Simulation summary

| compound | symmetry | system | method | remark | volume [Å³ per atom] | experiment |
|---|---|---|---|---|---|---|
| tetragonal MnPtSb | #131 | - | MACE-MPA-0 (machine-learned potential) | - | 20.6 | MnPtSb (F-43m): volume = 19.86 Å³/atom (diffraction) |
| rock-salt TiN | #225 | - | GFN1-xTB (tight binding) | - | 9.2 | volume = 9.51 Å³/atom (diffraction) |
| NaMoS3 | Pm-3m | at 6 GPa | DFT-LDA | - | 19.1 | - |
| rhombohedral BaHfO₂ | #160 | - | MACE-MPA-0 (machine-learned potential) | - | 20.0 | - |
| tetragonal CoIrAl₂ | #123 | - | PET-OMat-S (machine-learned potential) | - | 12.7 | - |
| GaAlAs2 | Cm | +0.8% uniaxial strain along [100] | GFN1-xTB (tight binding) | - | 22.9 | - |
| Rb2SnGeBr6 | P4/mmm | - | PBEsol+D3 | - | 34.7 | - |
| orthorhombic Lu₄FeGe₈ | #25 | - | DFT (PBE) | - | 19.4 | - |
| trigonal AlYO₃ | #156 | pressurized to 4 GPa | PET-OMAD-S+D3(BJ) (machine-learned potential) | - | 11.0 | AlYO3 (P63/mmc) at ambient pressure: volume = 12.34 Å³/atom (diffraction) |
| trigonal B₂AsSb | #156 | under biaxial strain of -1.6% in the (0001) plane | DFT (PBE) | - | 15.6 | - |
| monoclinic RhCo₄Ni | #8 | - | DFT (PBE) | - | 11.5 | - |
| orthorhombic MgAl₂ | #65 | - | PBE+D3(BJ) | doubtful: the cell isn't fully relaxed | 17.7 | - |
| double perovskite Ba₂CoMoO₆ | - | - | LAK | - | 13.5 | volume = 13.22 Å³/atom (diffraction) |
| orthorhombic RuGe₂ | #64 | under biaxial strain of +1% in the (001) plane | BLYP | - | 17.9 | - |
| CrGa4 | Im-3m | - | MACE-MPA-0 (machine-learned potential) | - | 18.4 | - |
| hexagonal GdCuAl | #194 | - | PET-OMat-S (machine-learned potential) | - | 20.3 | - |
| rhombohedral PbSnSe₂ | #166 | - | PET-OMat-S (machine-learned potential) | - | 28.9 | - |
| cubic TaW₃ | #223 | - | revPBE | - | 17.1 | - |
| monoclinic TaPtTe₄ | #10 | pressurized to 6 GPa | optB88-vdW | - | 25.9 | - |
| CoNi2Cu3Sn2 | Pm | -3% uniaxial strain along [100] | DFT (r2SCAN) | - | 13.0 | - |
| Nb3Mo3CoAg | R3 | - | MACE-MPA-0 (machine-learned potential) | - | 16.1 | - |
| Ta₃AlC₂ MAX phase | - | +3% [0001] uniaxial strain | DFT-LDA | - | 13.1 | unstrained Ta3AlC2 (P63/mmc): volume = 13.18 Å³/atom (293 K, diffraction) |
| orthorhombic YReOs₂Si₂ | #65 | - | DFT (PBE) | - | 16.5 | - |
| monoclinic CaMn₃Al₉ | #12 | - | DFT (PBE) | - | 15.7 | - |